Calculated properties

PBEsol gives InZnZrHf (I4/mmm) (at 10 GPa) a lowest q = 0 optical phonon frequency ν_opt (minus sign if imaginary) of 84.15 cm-1.
r2SCAN predicts that VS (Pnma) (+0.75% shear strain between [001] and [100]) has a lowest q = 0 optical phonon frequency ν_opt (minus sign if imaginary) of 120.5 cm-1.
PBEsol predicts that molybdenum dinitride (P63/mmc) (+1.2% uniaxial strain along [11-20]) has a lowest q = 0 optical phonon frequency ν_opt (minus sign if imaginary) of 160.7 cm-1, a mean κ_lat (T = 300 K) of 121.4 W/mK, a lattice contribution to the thermal conductivity normal to the c axis at room temperature of 119.1 W/mK, a phonon thermal conductivity along the c-axis at room temperature of 126.0 W/mK and an average κ_L at room temperature (isotopically pure) of 169.1 W/mK.
MACE-MPA-0 (machine-learned potential) predicts that ordered IrIn0.5Al0.5 (P4/mmm) has a lowest q = 0 optical phonon frequency ν_opt (minus sign if imaginary) of 71.20 cm-1.
r2SCAN predicts that Ga2Zn5S8 (I-4m2) has a lowest q = 0 optical phonon frequency ν_opt (minus sign if imaginary) of 65.44 cm-1, a mean κ_lat (T = 300 K) of 13.25 W/mK, a lattice contribution to the thermal conductivity normal to the c axis at room temperature of 12.81 W/mK, a phonon thermal conductivity along the c-axis at room temperature of 14.12 W/mK and an average κ_L at room temperature (isotopically pure) of 13.67 W/mK.
PBEsol gives PtTe5 (P2/m) (+1.12% shear strain between [010] and [100]) a lowest q = 0 optical phonon frequency ν_opt (minus sign if imaginary) of 54.45 cm-1.
PET-OMat-S (machine-learned potential) predicts that Rb2MnCl4Br2 (I4/mmm) has a lowest q = 0 optical phonon frequency ν_opt (minus sign if imaginary) of 24.17 cm-1.
PET-OMat-S (machine-learned potential) gives CuPdScY (Amm2) a lowest q = 0 optical phonon frequency ν_opt (minus sign if imaginary) of 101.7 cm-1.
r²SCAN+D4 gives bismuth trisulfide (R-3c) a lowest q = 0 optical phonon frequency ν_opt (minus sign if imaginary) of 42.34 cm-1, an average electronic part of the relative permittivity of 11.82 and an orientationally averaged refractive index in the long-wavelength limit of 3.438. Experiment gives Bi2S3 (orthorhombic, Pnma) an electronic permittivity of 10.9.
HISS+SOC predicts that V2SnBaO8 (P-3m1) has a lowest q = 0 optical phonon frequency ν_opt (minus sign if imaginary) of 21.35 cm-1.
MACE-MPA-0+D3(BJ) (machine-learned potential) gives BiInRb2I6 (R3) (at 1 GPa) (remark: doubtful: it relaxed to a cell whose proportions differ from the given one's by over 8%) a lowest q = 0 optical phonon frequency ν_opt (minus sign if imaginary) of 20.92 cm-1.
HSE06+D3 gives R-31 (P21) a lowest q = 0 optical phonon frequency ν_opt (minus sign if imaginary) of 41.77 cm-1.
MEAM (force field) gives Co4Ni (Immm) a lowest q = 0 optical phonon frequency ν_opt (minus sign if imaginary) of 126.4 cm-1.
PBEsol predicts that Pd2LaMgLi (I-4m2) (+0.8% uniaxial strain along [100]) has a lowest q = 0 optical phonon frequency ν_opt (minus sign if imaginary) of 80.31 cm-1.
PET-MAD-S 1.6 (machine-learned potential) predicts that In2Ir (P-62m) has a lowest q = 0 optical phonon frequency ν_opt (minus sign if imaginary) of 69.47 cm-1.
PBEsol predicts that trilithium phosphate (I-42m) has a lowest q = 0 optical phonon frequency ν_opt (minus sign if imaginary) of 240.2 cm-1, an average electronic part of the relative permittivity of 2.589, an orientationally averaged refractive index in the long-wavelength limit of 1.609 and a refractive index difference n_e − n_o of 0.006. Experimentally, Li3PO4 (Pmn21) has a refractive index of 1.557 (at 589 nm, middle principal value, optical mineralogy).
PET-OMAD-S (machine-learned potential) gives In2Ga5As6Sb (R3m) a lowest q = 0 optical phonon frequency ν_opt (minus sign if imaginary) of 24.29 cm-1.
GFN1-xTB (tight binding) gives Be5STe4 (R3m) a lowest q = 0 optical phonon frequency ν_opt (minus sign if imaginary) of 57.52 cm-1.
rVV10 predicts that GeZr2S3Se3 (P3m1) (+0.75% biaxial strain in the (10-10) plane) has a lowest q = 0 optical phonon frequency ν_opt (minus sign if imaginary) of 19.80 cm-1.
GFN1-xTB (tight binding) gives cobalt disilicide (I4/mcm) (at 6 GPa) a lowest q = 0 optical phonon frequency ν_opt (minus sign if imaginary) of 87.93 cm-1.
SevenNet-l3i5 (machine-learned potential) predicts that ZnAuNiY (R3m) (+1.5% biaxial strain in the (0001) plane) has a lowest q = 0 optical phonon frequency ν_opt (minus sign if imaginary) of 90.73 cm-1.
r2SCAN predicts that CaCu4P2 (R-3m) (on the lattice of CaCu4As2) has a lowest q = 0 optical phonon frequency ν_opt (minus sign if imaginary) of -31.02 cm-1.
GAM gives AlAgPdHf (F-43m) (at 10 GPa) a lowest q = 0 optical phonon frequency ν_opt (minus sign if imaginary) of 137.8 cm-1.
PBEsol gives Mg3PCl3 (Pm) a lowest q = 0 optical phonon frequency ν_opt (minus sign if imaginary) of 57.86 cm-1, an average electronic part of the relative permittivity of 3.433 and an orientationally averaged refractive index in the long-wavelength limit of 1.853.
LDA gives InAu2Mg3 (P4/mmm) a lowest q = 0 optical phonon frequency ν_opt (minus sign if imaginary) of 53.88 cm-1.
r2SCAN gives D019 SnNi3 (-0.8% biaxial strain in the (0001) plane) a lowest q = 0 optical phonon frequency ν_opt (minus sign if imaginary) of 106.2 cm-1.
PET-MAD-S 1.6 (machine-learned potential) gives In2BP3 (I-4m2) a lowest q = 0 optical phonon frequency ν_opt (minus sign if imaginary) of 60.61 cm-1.
PBEsol predicts that SnCaSr (F-43m) has a lowest q = 0 optical phonon frequency ν_opt (minus sign if imaginary) of 120.4 cm-1.
r2SCAN predicts that Al3GaIn2Sb6 (P-4m2) has a lowest q = 0 optical phonon frequency ν_opt (minus sign if imaginary) of 37.16 cm-1, a mean κ_lat (T = 300 K) of 16.25 W/mK, a lattice contribution to the thermal conductivity normal to the c axis at room temperature of 18.62 W/mK, a phonon thermal conductivity along the c-axis at room temperature of 11.51 W/mK and an average κ_L at room temperature (isotopically pure) of 16.41 W/mK.
r2SCAN gives GaAlN2 (P4/nmm) (at 4 GPa) a lowest q = 0 optical phonon frequency ν_opt (minus sign if imaginary) of 164.0 cm-1, a mean κ_lat (T = 300 K) of 24.09 W/mK, a lattice contribution to the thermal conductivity normal to the c axis at room temperature of 26.41 W/mK, a phonon thermal conductivity along the c-axis at room temperature of 19.45 W/mK and an average κ_L at room temperature (isotopically pure) of 24.26 W/mK.
PBEsol predicts that CdTa8 (I4/mmm) has a lowest q = 0 optical phonon frequency ν_opt (minus sign if imaginary) of 75.76 cm-1.
PBEsol predicts that MgSrBaAs2 (Cmc21) has a lowest q = 0 optical phonon frequency ν_opt (minus sign if imaginary) of 62.76 cm-1.